With DFT-PBEsol, we obtain for chalcopyrite LISe (remark: doubtful) a lattice constant c of 11.66 Å. Experimentally, it has a = 5.807, c = 11.81 Å (powder).
With DFT-r2SCAN, we obtain for GaInAg2S4 (#82) a bulk modulus K of 63 GPa.
With PET-OMat-S (machine-learned potential), we obtain for PdIrGe2 (#4) a volume of 15.5 A^3/atom.
With DFT-PBEsol, we obtain for lanthanum cobalt oxide (#74) (-4.5% biaxial strain in the (010) plane) a density of states N(E) averaged over approximately EF ± 0.2 eV of 0.529 states/eV per atom, a DOS spin polarization near EF of -44.77 %, a largest local spin magnetic moment μ_spin of 0.806 μ_B, an E_strain of 45.66 meV/atom and a ⟨σ∥⟩ (tension positive) of -15.83 GPa.
Calculations on Nb2Ta2CN3 (#8) (+1.5% uniaxial strain along [100]) with DFT-PBE yield a density of states N(E) averaged over approximately EF ± 0.2 eV of 0.339 states/eV per atom, an E_strain of 2.267 meV/atom and a σ_uniaxial (tensile > 0) of 4.344 GPa.
With optB88-vdW, we obtain for MoWS4 (#51) an effective mass of electrons of 0.60 mₑ.
With rev-vdW-DF2, we obtain for PtHfSi2 (#31) (-3.6% biaxial strain in the (001) plane, other dimensions held) a density of states N(E) averaged over approximately EF ± 0.2 eV of 0.272 states/eV per atom.
With PBE+U, we obtain for CrTl3F6 (#225) a unit-cell edge length a of 9.182 Å. Measurements on it find a = 8.98 Å (cubic high-temperature form).
With DFT-PBE, we obtain for Cd3Be3SSe5 (P3m1) (-4.5% biaxial strain in the (0001) plane, other dimensions held) a hole conductivity effective mass (directional harmonic mean) of 0.388 mₑ, an E_strain of 36.63 meV/atom and a ⟨σ∥⟩ (tension positive) of -6.350 GPa.
Calculations on BiLiGe2O6 (#123) (at 9 GPa) with DFT-r2SCAN yield a lowest optical phonon frequency at Γ (imaginary shown as negative) of -217.0 1/cm.
With PET-MAD-S 1.6 (machine-learned potential), we obtain for AlCu (Imma) a heat of formation of -0.11 eV per atom. Experimentally, AlCu (C2/m) has a formation enthalpy of -9.8 kcal/mol (298 K).
With DFT-PBE, we obtain for wolframite-type scandium tantalate (-0.5% uniaxial strain along [100]) a longest Sc bond length in the first coordination shell of 2.189 Å and an average strain perpendicular to the loading direction of 0.192 %.